Simulation summary

formula & space group & case & functional & remark & result & experiment \\
\hline
AgMnP & #189 & - & PBEsol & - & crystallographic density D$_x$ 7.157 g/cm3; mean nearest-neighbour (NN) spacing 2.482 Å; unit-cell parameter a 6.585 Å; unit cell dimension c 3.592 Å; mean distance between the silver site and the 4 closest atoms 2.479 Å & - \\
CoInNi & #156 & constrained to the CoAgNi lattice & PBEsol & - & mean nearest-neighbour (NN) spacing 2.476 Å; mean distance between the indium site and the 12 closest atoms 2.668 Å & - \\
Ag$_2$InGaO$_4$ & #187 & - & PBE & doubtful & orientationally averaged effective hole mass (harmonic average) 1.402 m_e & - \\
rutile CoF$_2$ & - & ε$_{biax}$ = +1.6% in the (001) plane & HSE03 & - & largest local spin magnetic moment μ$_{spin}$ 2.789 Bohr magnetons & unstrained CoF2 (P42/mnm): ordered moment 2.57 μB (for Co, at a low temperature) \\
CuGaAsCl & #24 & -2.4% biaxial strain parallel to (100), zero out-of-plane strain & PBE & - & mean nearest-neighbour (NN) spacing 2.385 Å; shortest bond length from Ga to its first coordination sphere 2.390 Å; longest Ga bond length in the first coordination shell 2.606 Å & - \\
K$_3$ClI$_2$ & #164 & ε$_{biax}$ = +2.4% in the (11$\bar{2}$0) plane & PBEsol & - & ε(0) 6.1 & - \\
hexagonal GaN & - & - & HSE06@PBE & - & calculated band gap 2.90 eV & band gap 3.4 eV (2H) \\
Br3CsMg & P63/mmc & - & LDA & - & volume 30.2 A^3/atom & - \\
CaHg3 & Pm-3m & - & PBEsol & - & DOS near E$_F$ (about ±0.2 eV) 0.470 states/eV per atom; mean magnitude of the group velocity on the Fermi surface 8.492 10⁵ m/s & - \\
ScTlSe$_2$ & #166 & ε_[0001] = -3.6%, uniaxial & PBE & - & wavenumber of the lowest-lying optical phonon at the Brillouin zone centre (negative if imaginary) 49.79 1/cm & - \\
TlAlO2 & Fd-3m & on the lattice of CsAlO2 & LDA & - & calculated band gap 2.08 eV & - \\
ordered Ge$_{0.5}$Sn$_{0.5}$N & #166 & P = 7.5 GPa & r2SCAN & - & volume 12.4 A^3/atom & - \\